| Formula | Space group | Case | Theory | Remark | Result | lab value |
|---|---|---|---|---|---|---|
| Ge3Si3N8 | R3, No. 146 | Va_N× (next to 1 Ge and 2 Si), 28-atom cell | r²SCAN | - | average nearest-neighbor outward relaxation at the defect site -0.041 angstrom; maximum host-atom displacement Δr_max 0.300 angstrom | - |
| ZnS (zinc sulfide) | Cm, No. 8 | Al_Zn (site 2 of 5), 1 in 15 | vdW-DF-cx | doubtful: it includes the strain energy of another functional's geometry | substitution energy 1.25 eV | - |
| Ti2ReB2 (titanium rhenium boride) | P4/mbm, No. 127 | F_B, 25% F | PBEsol | - | D(E) averaged from about 0.4 eV below to about 0.4 eV above EF 0.308 states/eV per atom | - |
| Ga2AlP3 (gallium aluminum phosphide) | Cm, No. 8 | Li_i×, 30-atom cell | r²SCAN | - | calculated largest spacing between adjacent energy levels near the Fermi level 1.849 eV; calculated electronic gap between occupied and empty levels 0.000 eV | - |
| InGaN2 (indium gallium nitride) | P-4m2, No. 115 | under -0.5% of biaxial strain in the (001) plane (on the ordered crystal's own axes) | PBEsol | - | lattice constant a 3.320 angstrom; c-axis lattice parameter 4.810 angstrom | - |
| TaW3C4 | Pmm2 | B substituting for C (next to 2 Ta and 4 W), 1 in 16 | PBEsol | - | D(E) averaged from about 0.4 eV below to about 0.4 eV above EF 0.387 states/eV per atom | - |
| Te7Se5 | P1, No. 1 | - | PBE+D3(BJ) | - | heat of formation 0.00 eV/atom | - |
| Ta3N5 (tantalum(V) nitride) | - | slab model of the (001) surface, about 10 Å thick | HSE06@PBE | - | calculated energy band gap 2.38 eV | - |
| Si5C | I-4m2, No. 119 | Va_Si× (site 1 of 3), 30-atom cell, Si-rich | LDA | doubtful: it includes the strain energy of another functional's geometry | ΔEf 1.10 eV | - |
| InGaAlSb3 (indium gallium aluminum antimonide) | Imm2, No. 44 | - | PBEsol | - | volume per atom 30.8 A^3/atom | - |
| TaWS4 (tantalum tungsten sulfide) | P-6m2, No. 187 | Cl_S (next to 3 Ta), 25% Cl | r²SCAN | doubtful: the average over energy may be far from the value at the Fermi level itself, and can even change the other way | D(E) averaged from about 0.4 eV below to about 0.4 eV above EF 0.021 states/eV per atom | - |
| NbP2 | C2/m | (100) surface, 15.4 Å film | PBEsol | - | average nearest-neighbor distance 2.417 angstrom; height difference between the highest and lowest nuclei in the film 13.89 angstrom; smallest interatomic separation 2.193 angstrom | - |
| Cd2SiO4 | Pbam | - | HSE06+D4 | - | calculated smallest valence-to-conduction band gap at the same k-point 2.403 eV | - |
| MgSiN2 (magnesium silicon nitride) | P3m1, No. 156 | C_N (4-fold site), 1 in 18 | LDA | - | net spin magnetic moment per cell 1 Bohr magnetons; maximum atom-resolved spin moment 0.661 Bohr magnetons | - |
| Li2CdSnGe2 | R3m | - | PET-OMAD-S (machine-learned potential) | - | stiffness matrix element C44 19.78 GPa; νH 0.295; polycrystalline P-wave velocity 3.746 km s⁻¹; speed of sound (shear waves, polycrystal) 2.021 km s⁻¹; θD from elastic constants 244.1 K | - |
| WMoSe4 (tungsten molybdenum selenide) | P-6m2, No. 187 | - | HSE06 | - | calculated largest spacing between adjacent energy levels near the Fermi level 1.410 eV; calculated electronic gap between occupied and empty levels 1.410 eV | Mo0.5W0.5Se2 (monolayer, P63/mmc): optical gap = 1.65 eV (monolayer, 12 K, photoluminescence) |
| WMo2Si6 (tungsten molybdenum silicide) | C222, No. 21 | - | PBEsol | - | lattice constant a 4.579 angstrom; b lattice parameter 7.925 angstrom; c-axis lattice parameter 6.581 angstrom; calculated density 7.568 g/cm³; average nearest-neighbor distance 2.553 angstrom; smallest interatomic separation 2.543 angstrom | - |
| Fe4Ni intermetallic | I4/m, No. 87 | - | r²SCAN | - | total magnetic moment per atom 2.33 μB/atom | Fe0.8Ni0.2 (alloy): saturation moment per atom = 2.22 μB |
| Au3Cd2 intermetallic | C2/m, No. 12 | - | PBEsol | - | heat of formation -0.16 eV/atom | - |
| BeGeCTe | I212121 | neutral Be vacancy, under +3% of biaxial strain in the (010) plane (on the ordered crystal's own axes), 32-atom cell | LDA | doubtful: the average over energy may be far from the value at the Fermi level itself, and can even change the other way | D(E) averaged from about 0.4 eV below to about 0.4 eV above EF 0.241 states/eV per atom | - |
| Ti5Te4 | I4/m | neutral N interstitial, 27-atom cell | PBEsol | - | D(E) averaged from about 0.4 eV below to about 0.4 eV above EF 0.724 states/eV per atom | - |
| corundum-type In2O3 | R-3c | (0001) surface, 7.3 Å film | HSE06@PBE | - | ionisation energy 7.64 eV | In2O3 (Ia-3): ionisation energy = 8.15 eV |
| LaGa2 intermetallic | Imma, No. 74 | (001) facet, 4.2 Å film | PBEsol | - | specific surface energy 1.23 J m-2 | - |
| W2S3Se | Pmn21 | - | rev-vdW-DF2 | - | reciprocal of the direction-averaged inverse hole effective mass 0.683 mₑ | - |
| Ta3NbC3Si | Immm, No. 71 | Va_Si×, 32-atom cell | r²SCAN | - | average nearest-neighbor outward relaxation at the defect site -0.118 angstrom; maximum host-atom displacement Δr_max 0.154 angstrom | - |
| InGa2PAs2 | P3m1 | (11-20) surface, 6.1 Å film | PW91 | doubtful: it includes the strain energy of another functional's geometry | specific surface energy 0.54 J m-2 | - |
| LuSc2N3 (lutetium scandium nitride) | C2/m, No. 12 | Ba_Lu, 1 in 5 | PBE | doubtful | substitution energy 6.76 eV | - |
| Y2O3 | Pbcn | - | MACE-MPA-0 (machine-learned potential) | - | volume per atom 14.5 A^3/atom | Y2O3 (Ia-3): volume = 14.91 Å³/atom (diffraction) |
| hcp titanium | - | (11-20) facet, 10.3 Å film | LDA | doubtful: it includes the strain energy of another functional's geometry | specific surface energy 2.20 J m-2 | Ti (P63/mmc): mean surface energy = 1.7 J/m² |
| HfSnS4 (hafnium tin sulfide) | Imma, No. 74 | (110) facet, 10.3 Å film | PBEsol | - | calculated energy band gap 1.13 eV | - |
| WGeSi | I4mm, No. 107 | In_Si, 1 in 9 | PBE | doubtful: it includes the strain energy of another functional's geometry | substitution energy 1.75 eV | - |
| BaSrBi intermetallic | Imm2, No. 44 | - | PBEsol | doubtful: it includes the strain energy of another functional's geometry | heat of formation -0.77 eV/atom | - |